Computed values

compound  space group  theory  result  experiment
trigonal Ca2In2S5  P-3m1  HSE06 hybrid DFT  calculated least direct gap 1.67 eV  -
SnSO4  P21/m  r2SCAN+rVV10  volume 14.5 Å³ per atom  SnSO4 (Pnma): volume 13.87 Å³/atom (diffraction)